DFT results

At the GGA-PBEsol level, monoclinic ordered Hf<sub>0.5</sub>Zr<sub>0.5</sub>GeO<sub>4</sub> in Cm, no. 8 shows a crystallographic density D<sub>x</sub> of 5.839 g cm⁻³, a ⟨d<sub>NN</sub>⟩ of 1.842 angstrom, an a-axis lattice constant of 12.03 angstrom, a lattice parameter b of 3.863 angstrom, a unit cell dimension c of 7.148 angstrom and a conventional unit cell angle β of 111.6 °. According to r²SCAN, cubic Cr<sub>3</sub>Fe in Fm-3m, no. 225 (remark: not the ground state) has a density of states within about 0.4 eV of the Fermi energy of 0.987 states/eV per atom, a degree of spin polarisation around E<sub>F</sub> of 45.53 % and a maximum spin magnetic moment on a single atom of 2.035 Bohr magnetons. According to GGA-PBE, a neutral Mg vacancy (4-fold site) in Mg3H2Cl4 in I4/mmm (36-atom cell, from the pure elements) (remark: doubtful: it includes the strain energy of another functional's geometry) has a defect formation energy of 5.96 eV. According to HSE06@PBE, a nanosheet of monoclinic SnPtS<sub>4</sub> in P2/m, no. 10 (3L) has an electron affinity (EA) of 4.69 eV. According to LDA, a neutral Sb vacancy (site 1 of 4) in monoclinic ordered In<sub>2.5</sub>Al<sub>0.5</sub>NSb<sub>2</sub> in Pm, no. 6 (24-atom cell, chemical potentials of the pure elements) (remark: doubtful: it includes the strain energy of another functional's geometry) has a defect formation energy of 1.83 eV. At the GGA-PBE level, the (100) facet of tetragonal La<sub>2</sub>NiS<sub>4</sub> in I4/mmm, no. 139 (film 7.0 angstroms in thickness) shows a vacuum work function of 4.93 eV. At the GGA-PBE level, orthorhombic TiIrO<sub>4</sub> in Pmmm, no. 47 shows an a-axis lattice constant of 3.087 angstrom, a lattice parameter b of 6.456 angstrom and a unit cell dimension c of 6.538 angstrom. Experiment gives La (Fm-3m) a = 5.31 Å (β, fcc A1, phase stable at 330-864 C) and a density of 6.166 g/cm³ (fcc). According to GGA-PBE, fcc lanthanum metal has an a-axis lattice constant of 5.293 angstrom, a crystallographic density D<sub>x</sub> of 6.222 g cm⁻³, a ⟨d<sub>NN</sub>⟩ of 3.743 angstrom and a mean bond length at the La site for 12-fold coordination of 3.743 angstrom. At the GGA-PBEsol level, tetragonal hafnium(IV) carbide in I4/mmm, no. 139 shows a ρλ along the c-axis of 28.49 10⁻¹⁶ Ω m². According to GGA-PBE, a nanosheet of trigonal titanium disulphide in P-3m1, no. 164 (3L) (remark: doubtful) has a density of states within about 0.2 eV of the Fermi energy of 0.149 states/eV per atom. In experiments on Al2Se3 (Cc), the volume is 24.63 Å³/atom (diffraction). At the r²SCAN level, monoclinic dialuminum triselenide in Cc, no. 9 shows a volume per atom of 25.3 A^3/atom. At the MS2 level, N-site S (site 4 of 4) in alpha-trisilicon tetranitride (on 1 of 16 sublattice sites) shows a net spin magnetic moment per cell of 0.908 Bohr magnetons and a maximum spin magnetic moment on a single atom of 0.063 Bohr magnetons. According to GGA-PBE, a neutral P interstitial in cubic ordered Al<sub>0.75</sub>Ga<sub>0.25</sub>P in P-43m, no. 215 (32-atom host supercell) has a maximum atomic displacement in the host lattice of 1.099 angstrom. According to GGA-PBEsol, NaInTe2 in I4/mcm has an elastic stiffness c11 of 26.93 GPa, an elastic stiffness c12 of 26.91 GPa, an elastic stiffness c13 of 10.36 GPa, an elastic stiffness c33 of 66.63 GPa and an elastic stiffness c44 of 9.17 GPa. At the GGA-PBEsol level, the (11-20) facet of rhombohedral ordered Ga<sub>0.5</sub>Al<sub>0.5</sub>P<sub>0.5</sub>Sb<sub>0.5</sub> in R3m, no. 160 (film 6.2 angstroms in thickness) shows a calculated bandgap energy of 0.00 eV. At the PET-OMat-S (machine-learned potential) level, cubic Cs<sub>4</sub>CdPb<sub>3</sub>Br<sub>12</sub> in Im-3m, no. 229 shows a formation energy per atom of -1.42 eV atom⁻¹. At the LDA level, the (001) surface of GaHg in P213 (8.6 Å film) shows a vacuum work function of 4.58 eV. Experiment gives InAs (F-43m) a band gap of 0.42 eV (zinc blende). According to HSE03, zinc-blende indium monoarsenide in F-43m, no. 216 has a calculated bandgap energy of 0.00 eV. According to GGA-PBEsol, trigonal InAuNiSn in P3m1, no. 156 has a calculated bandgap energy of 0.00 eV. At the GGA-PBEsol level, N substituting for C in PbGeCSi in R3m (25% N) shows a density of states within about 0.4 eV of the Fermi energy of 0.172 states/eV per atom. According to PET-MAD-S 1.6 (machine-learned potential), SrHfSbBi in R3m has a formation energy per atom of -0.81 eV atom⁻¹. At the GGA-PBEsol level, the (110) facet of L10 NiCu (film 3.5 angstroms in thickness) shows a vacuum work function of 5.04 eV. At the r2SCAN+rVV10 level, a nanosheet of monoclinic antimony orthophosphate in P2<sub>1</sub>/m, no. 11 (1L nanosheet) shows a valence band maximum below the vacuum level of 6.98 eV. At the non-SCC DFTB+LJ (tight binding) level, a nanosheet of 3R-molybdenum(IV) sulfide (4L) shows a calculated minimum vertical band gap of 2.199 eV.